trigonal NiRu₂ (#164)
functional: MACE-MPA-0 (machine-learned potential)
shear modulus (VRH average): 132.8 GPa
VRH-averaged elastic modulus E: 337.8 GPa
C11: 508.0 GPa
C12: 172.2 GPa
C13: 120.1 GPa
C33: 402.1 GPa

monoclinic C₂N₂Se₂Sr (#15), uniaxially strained by -3.6% along [001], zero transverse strain
functional: MS2
calculated direct gap E_g,dir: 3.551 eV

tetragonal LaCuOSe (lanthanum copper oxyselenide) (#129), (001) biaxial strain, ε = -1.6%
functional: PBEsol
static relative permittivity: 19.2

tetragonal CuMnSb (#119), uniaxial [001] strain of -2%
functional: PBEsol
average transverse strain: 0.741 %

trigonal S₂Se₂SnTa (#156)
functional: rev-vdW-DF2
ΔE_f: -0.53 eV atom⁻¹

L10 titanium aluminide
functional: PBE
density of electronic states g(E) within roughly 0.2 eV on either side of the Fermi level: 0.907 states/eV per atom
Fermi-surface average of v_F: 3.693 10⁵ m/s
polarization-averaged intraband plasma energy: 4.817 eV
unscreened plasma energy in the basal plane: 4.983 eV
Drude plasma energy ħω_p along the c axis: 4.466 eV
orientation-averaged ρλ product: 8.888 10⁻¹⁶ Ω m²

half-Heusler AsCoTi
functional: LDA
remark: doubtful
reciprocal of the direction-averaged inverse hole effective mass: 1.387 m_e

ordered Hf₀.₅Zr₀.₅SeTe, two-dimensional structure
functional: r2SCAN
WF: 5.01 eV

cubic Na₃AsS₄ (sodium thioarsenate) (#215)
functional: PBEsol
calculated energy band gap: 2.72 eV

CdBr₂ (cadmium(II) bromide), two-dimensional structure
functional: PBEsol
remark: doubtful
reciprocal of the direction-averaged inverse hole effective mass: 1.380 m_e

VS₂ (vanadium disulfide), two-dimensional structure
functional: PBEsol
unit-cell parameter a: 3.128 Å
mean nearest-neighbor separation: 2.331 Å
geometric thickness (center to center of the outermost atoms): 2.948 Å

monoclinic GaN₃ScY (#8)
functional: PBEsol
mean atomic volume: 11.8 Å^3/atom

tetragonal Ag₂CeGa₂ (#139), using the CeIr₂Ga₂ cell parameters
functional: LDA
maximum site-projected spin moment: 0.352 Bohr magnetons

monoclinic HfCl₃ (hafnium trichloride) (#12)
functional: PET-OMAD-S (machine-learned potential)
remark: doubtful: it includes the strain energy of another functional's geometry
ΔE_f: -1.71 eV atom⁻¹
experiment: HfCl3 (phase not stated): formation enthalpy = -195 kcal/mol (298 K)

SnGeSe2 (P4mm)
functional: r²SCAN+rVV10
mass density: 5.576 g/cm³
mean nearest-neighbor separation: 2.724 Å
unit-cell parameter a: 4.964 Å
lattice parameter c: 4.222 Å
avg. NN distance at the Se site (4 neighbors): 2.761 Å

Si2CN4 (Aea2), -2% biaxial strain in the (001) plane
functional: GFN1-xTB (tight binding)
mean atomic volume: 14.0 Å^3/atom

wurtzite GaN (P63mc)
functional: PBE
remark: without LO-TO splitting
maximum zone-center phonon frequency (no LO-TO splitting): 659 cm^-1
experiment: highest zone-centre phonon = 692 cm⁻¹ (300 K, inelastic x-ray scattering)

orthorhombic AsB₄N₃ (#25)
functional: PBE+D3(BJ)
mass density: 3.058 g/cm³
mean nearest-neighbor separation: 1.530 Å
unit-cell parameter a: 2.710 Å
unit-cell parameter b: 6.635 Å
lattice parameter c: 4.837 Å
avg. NN distance at the As site (3 neighbors): 1.777 Å

cubic Ge₃P₄ (#220)
functional: PBEsol
mean atomic volume: 19.7 Å^3/atom

monoclinic ordered W₀.₅Mo₀.₅O₃ (#11), (001) biaxial strain, ε = -1.5%
functional: SevenNet-0 (machine-learned potential)
mean atomic volume: 14.3 Å^3/atom

orthorhombic Ge₈Lu₄Pd (#25)
functional: PBEsol
unit-cell parameter a: 3.892 Å
unit-cell parameter b: 3.969 Å
lattice parameter c: 16.02 Å
mass density: 9.309 g/cm³
mean nearest-neighbor separation: 2.669 Å
min. Pd–1NN distance: 2.400 Å

rhombohedral Cu₂NiPt (#160)
functional: PBEsol
mass density: 12.87 g/cm³
mean nearest-neighbor separation: 2.512 Å
unit-cell parameter a: 2.619 Å
lattice parameter c: 24.81 Å
avg. NN distance at the Cu site (12 neighbors): 2.575 Å

rhombohedral Co₃Ni₄Pd₈Pt (#160), P = 8 GPa
functional: PBEsol
unit-cell parameter a: 2.631 Å
lattice parameter c: 100.7 Å
mass density: 12.04 g/cm³
mean nearest-neighbor separation: 2.521 Å
min. Pd–1NN distance: 2.539 Å
longest Pd–X distance (X = first-shell neighbor): 2.764 Å

trigonal CuInPd (#156), using the AuCuIn cell parameters
functional: r2SCAN
density of electronic states g(E) within roughly 0.2 eV on either side of the Fermi level: 0.352 states/eV per atom
Fermi-surface average of v_F: 8.953 10⁵ m/s